DFT results

Calculations on AgZnTe2 [Fdd2, No. 43] with r²SCAN yield an electronic density of states near the Fermi level (within about 0.4 eV) of 0.562 states/eV per atom.
With GW (G0W0@HSE06), we obtain for LaAuOS [Cmme] a calculated min. direct gap of 1.614 eV.
With HISS, we obtain for SmPtGe [Cmcm, No. 63] an electronic density of states near the Fermi level (within about 0.4 eV) of 0.501 states/eV per atom and a largest atomic spin magnetic moment of 5.102 μB.
Calculations on Na2H4ScO4Cl [P4/nmm, No. 129] (same cell size and shape as Na2H4AlO4Cl) with HSE06 yield a calculated min. direct gap of 6.534 eV.
With MACE-MPA-0 (machine-learned potential), we obtain for Ir3GaGe2 [P6/mmm, No. 191] a cell volume per atom of 17.1 Å^3/atom.
Calculations on PtNi3Si2 [P-6m2, No. 187] (P = 1.5 GPa) with r²SCAN yield an electronic density of states near the Fermi level (within about 0.2 eV) of 0.531 states/eV per atom.
With HSE06+D3, we obtain for C16H16N2S4 [P-1, No. 2] a maximum distance from S to its first-shell neighbors of 1.788 angstrom.
With r²SCAN, we obtain for Mg2CdZnS4 [P1, No. 1] an effective mass of electrons of 0.22 m_0.
Calculations on K2NiF4-type calcium orthogermanate [I4/mmm, No. 139] (-0.75% equibiaxial strain in (100)) with HSE06 yield a cell volume per atom of 11.6 Å^3/atom. As measured, unstrained Ca2GeO4 (Pnma) has a volume of 14.46 Å³/atom (295 K, diffraction).
Calculations on Na2AlNiO4 [P2/m, No. 10] (P = 6 GPa) with r²SCAN (remark: not the ground state) yield a cell parameter a of 4.883 angstrom, a b lattice parameter of 2.909 angstrom, a lattice constant c of 5.389 angstrom, a density of 4.431 g cm⁻³, a nearest-neighbor distance averaged over all atoms of 1.972 angstrom and a shortest bond length from Ni to its first coordination sphere of 1.887 angstrom.
Calculations on ReSSe [P3m1, No. 156] with HSE06+D3(BJ) (remark: doubtful: it includes the strain energy of another functional's geometry) yield an E_f of -0.23 eV per atom.
Calculations on Hf3B4 [Immm, No. 71] (P = 15 GPa) with HSEsol yield a cell volume per atom of 10.8 Å^3/atom.
With SevenNet-l3i5+D3(BJ) (machine-learned potential), we obtain for Sc2CI2 [R-3m, No. 166] (C2/m starting geometry) a G_VRH of 25.63 GPa, a VRH-averaged elastic modulus E of 67.29 GPa, an energy relative to the P-3m1 phase of -1.21 meV atom⁻¹ and a Poisson's ratio νH in the Hill approximation of 0.313.
With r²SCAN, we obtain for Pb5HgSe3Te3 [P3m1] an E_f of -0.49 eV per atom.
Calculations on neptunium triiodide (NpI3) [P63/m, No. 176] with SevenNet-0+D3(BJ) (machine-learned potential) yield a lowest zone-centre optic mode frequency (negative when imaginary) of 46.59 cm⁻¹.
Calculations on NpCuPO [P4/nmm, No. 129] (+2.4% strain along [001], no Poisson relaxation) with PBEsol yield a net magnetic moment μ of 0.76 μ_B/atom.
With PBEsol+DMFT, we obtain for Fe7Pt2Pd5 [P4/mmm, No. 123] (same cell size and shape as Fe7Pt2Ni5) a calculated band gap Eg of 0.00 eV.
With PBEsol, we obtain for AgIrS2 [P-3m1, No. 164] a G_VRH of 14.05 GPa, a VRH-averaged elastic modulus E of 40.56 GPa, an elastic modulus C11 of 188.8 GPa, an elastic modulus C12 of 93.17 GPa and an elastic modulus C13 of 93.13 GPa.
Calculations on Pt3PdCo4 [P4mm] with EAM (force field) yield an elastic modulus C44 of 96.50 GPa, a Poisson's ratio νH in the Hill approximation of 0.368, a polycrystalline longitudinal sound velocity of 4.551 km s⁻¹, a transverse sound velocity vt of the polycrystalline aggregate of 2.080 km s⁻¹ and a Debye temperature (elastic) of 297.4 K.
With LDA, we obtain for Fe3Si4 [C2/m] (spins alternating (010) planes) a net magnetic moment μ of 0.00 μ_B/atom.
With PBEsol, we obtain for wurtzite zinc(II) oxide [P63mc, No. 186] (-1.2% equibiaxial strain in (10-10)) an effective mass of electrons of 0.14 m_0. In the lab, unstrained ZnO (P63mc) shows an electron mass of 0.27 m_e (mean value).
Calculations on LiSr4TaNb2O12 [I4/mmm, No. 139] with evGW@r2SCAN yield a calculated band gap Eg of 4.83 eV.
With sX-LDA, we obtain for MgAl2Te4 [Ama2, No. 40] a calculated min. direct gap of 1.279 eV.
Calculations on wurtzite-stannite MgCu2SiS4 (+0.5% equibiaxial strain in (001)) with HSE06 yield a cell volume per atom of 19.0 Å^3/atom. In experiments on unstrained MgCu2SiS4 (Pmn21), the volume is 18.83 Å³/atom (293 K, diffraction).
Calculations on A15 Mo3Ge with HSE06 yield a cell volume per atom of 14.8 Å^3/atom.
With r²SCAN, we obtain for MnCr2SiSe6 [R3, No. 146] an E_f of -0.65 eV per atom.
Calculations on C12H10Cl2HgN2O4 [P-1] (-1.5% biaxial strain in the (001) plane) with PET-OMat-S+D3(BJ) (machine-learned potential) yield an energy difference ΔE with respect to the unstrained lattice of 0.357 meV atom⁻¹ and a mean in-plane stress (negative in compression) of -0.330 GPa.
With r²SCAN, we obtain for SRO (SrRuO3) [I4/mcm, No. 140] an electronic density of states near the Fermi level (within about 0.2 eV) of 0.250 states/eV per atom, a spin polarization around the Fermi energy of -85.83 % and a largest atomic spin magnetic moment of 1.431 μB. In the lab, SrRuO3 (perovskite, Pnma) shows an ordered moment of 1.4 μB (for Ru, neutron diffraction).
With HSE06+D3(BJ), we obtain for C12H14N4O6Zn [P-1, No. 2] an effective mass of electrons of 1.64 m_0.
Calculations on Pb4ZnSe3Te2 [R-3m, No. 166] with r2SCAN+rVV10 yield an E_f of -0.51 eV per atom.
With LDA, we obtain for CuCo5 [Cmmm] (+2.25% biaxial strain in the (100) plane) a net magnetic moment μ of 1.31 μ_B/atom.
Calculations on cubic sodium niobium oxide (P = 2 GPa) with r2SCAN+D3(BJ) (remark: doubtful) yield an effective mass of electrons of 0.42 m_0.